Simulation summary

Compound	Symmetry	Case	Method	Remark	Result	expt.
trinickel tetrasulfide (Ni₃S₄)	Fd3̄m	-2.4% (001) biaxial strain, out-of-plane dimension fixed	SevenNet-l3i5 (machine-learned potential)	-	strain energy E_s 15.36 meV atom⁻¹; avg. in-plane stress (+ = tension) -7.286 GPa	-
InSn	Pm3̄m	-	DFT-PBEsol	-	volume 26.1 A^3/atom	-
zinc blende Si₀.₅Ge₀.₅	F4̄3m	[110]–[001] shear strain: +3.38%	Tersoff (force field)	-	lowest ω_opt(Γ) (< 0 if imaginary) 436.9 cm^-1	-
ordered In₀.₅Ga₀.₅P₀.₅As₀.₅	P3m1	-	DFT-HSE06	-	calculated smallest direct gap 0.665 eV	-
CdZnS2	P3m1	-	Stillinger-Weber (force field)	-	Hill shear modulus 38.30 GPa; VRH Young's modulus 98.94 GPa; elastic stiffness coefficient c11 138.4 GPa; elastic stiffness coefficient c12 52.41 GPa; elastic stiffness coefficient c13 48.93 GPa; elastic stiffness coefficient c33 135.3 GPa	-
K2NiF4-type potassium tetrafluoromanganate(II)	-	-	DFT-PBEsol	-	magnetization M 0.00 Bohr magnetons per atom	-
C₂FeN₂S₂	P1̄	-1.6% biaxial strain parallel to (001)	rVV10	-	unit-cell parameter a 3.606 angstrom; lattice parameter b 5.346 angstrom; lattice parameter c 5.935 angstrom; density 2.663 g cm⁻³; average nearest-neighbor distance 1.413 angstrom; shortest bond length from C to its first coordination sphere 1.174 angstrom	-
K2NiF4-type strontium orthostannate	I4/mmm	-1% biaxial strain parallel to (100)	PBE+D3	-	calculated energy gap 2.95 eV	unstrained Sr2SnO4 (Cmce): optical gap = 4.6 eV (roughly, at an unstated temperature, by optical absorption)
Pb₃Si	R3m	lattice parameters set to Sn₃Si values	LAK	-	electronic density of states near the Fermi level (within about 0.2 eV) 0.210 states/eV per atom	-
TmFe4C4	P42/nmc	-	DFT-PBE	-	volume 8.9 A^3/atom	-
zinc oxide (ZnO)	-	-0.8% biaxial strain parallel to (0001)	Tersoff (force field)	-	lowest ω_opt(Γ) (< 0 if imaginary) 71.63 cm^-1	-
Al₂GaP₃	P3m1	-	DFT-HSE06	-	calculated energy gap 2.30 eV	-
AsP₂	Pa3̄	-	r2SCAN+rVV10	doubtful: it includes the strain energy of another functional's geometry	energy relative to the P21/m phase -31.18 meV atom⁻¹	-
cubic indium nitride	-	+2% strain applied along the [111] axis	DFT-PBE	without LO-TO splitting	highest-frequency Γ mode without LO–TO splitting 431 cm^-1	InN (F-43m): highest zone-centre phonon = 457 cm⁻¹ (film, Raman scattering)
t-selenium	-	at 2 GPa	HSE06@PBE	-	calculated smallest direct gap 1.230 eV	Se (P3221) at ambient pressure: smallest direct gap = 1.95 eV (at an unstated temperature)
CoTi	Pm3̄m	-	DFT-r2SCAN	not the ground state	electronic density of states near the Fermi level (within about 0.2 eV) 0.607 states/eV per atom; average band velocity magnitude at E_F 4.171 10⁵ m/s; spin polarization P close to the Fermi level 64.61 %; Hill shear modulus 87.72 GPa; VRH Young's modulus 222.6 GPa; elastic stiffness coefficient c11 273.9 GPa	shear modulus = 54 GPa, Young's modulus = 143 GPa, C11 = 203 GPa (rectangular parallelepiped resonance)
MgSiN2	R3m	+3% biaxial strain in the (0001) plane, other dimensions held	HSE06@PBE	-	calculated energy gap 2.43 eV	unstrained MgSiN2 (Pna21): band gap = 5.6 eV (X-ray emission and absorption)
RhSn	P63/mmc	-	AM05	-	DOS at the Fermi level 0.346 states/eV per atom; average band velocity magnitude at E_F 8.261 10⁵ m/s	-
Ga3AlO6	R3	-0.75% uniaxial strain along [0001]	DFT-PBEsol	-	calculated smallest direct gap 3.527 eV	Al0.5Ga1.5O3 (alloy, monoclinic beta, C2/m): band gap = 5.15 eV (film, XPS energy loss onset)
titanium nitride (TiN)	-	+2% strain applied along the [001] axis	DFT-PBEsol	-	density 5.446 g cm⁻³; average nearest-neighbor distance 2.097 angstrom; shortest bond length from Ti to its first coordination sphere 2.097 angstrom; first-shell Ti bond distance (max.) 2.145 angstrom; mean transverse strain ε_trans -0.294 %	unstrained TiN (cubic (fcc), Fm-3m): density = 5.4 g/cm³
silicon (Si)	-	-	SevenNet-0 (machine-learned potential)	-	volume 20.4 A^3/atom	volume = 20.02 Å³/atom (diffraction)
ZnSnN2	P-6m2	-	rev-vdW-DF2	-	electronic density of states near the Fermi level (within about 0.2 eV) 0.225 states/eV per atom	-
HfLi₂N₂	P3̄m1	-	SevenNet-l3i5+D3(BJ) (machine-learned potential)	-	lowest ω_opt(Γ) (< 0 if imaginary) 246.0 cm^-1	-
ordered Hf₀.₂₅Ti₀.₇₅O₂	Immm	-0.75% strain applied along the [010] axis	DFT-PBE	-	first-shell O bond distance (max.) 2.078 angstrom; mean transverse strain ε_trans 0.109 %	-
cubic cesium hexabromostannate	-	-	DFT-r2SCAN	-	calculated smallest direct gap 1.721 eV	-
In₂MgN₄Ti	P6̄m2	-	PET-OMat-S (machine-learned potential)	-	volume 13.6 A^3/atom	-
ordered Sn₀.₅Si₀.₅O₂	Pmn2₁	-	DFT-PBE	-	calculated smallest direct gap 1.709 eV	-
3C-SiC	F-43m	+1.2% uniaxial strain along [001]	DFT (LDA)	-	strain energy E_s 1.431 meV atom⁻¹; uniaxial stress σ (positive in tension) 4.025 GPa	-
ordered Sc₀.₅In₀.₅N	Cm	-3.6% strain applied along the [100] axis	DFT-PBEsol	-	calculated energy gap 0.81 eV	-
orthorhombic tridymite (silica)	C222₁	-1.5% strain applied along the [010] axis	DFT-PBE	-	electron effective mass m* 0.55 m₀	SiO2 (amorphous): electron mass = 0.5 m_e (film, tunnelling effective mass, thermally grown thin oxide, Fowler-Nordheim tunnelling)
Al₂InN₃	Cm	+3% biaxial strain parallel to (010)	SevenNet-l3i5 (machine-learned potential)	-	strain energy E_s 22.06 meV atom⁻¹; avg. in-plane stress (+ = tension) 9.356 GPa	-
BiLa₂O₆Sc	Fm3̄m	-	LAK	-	electron effective mass m* 0.95 m₀	-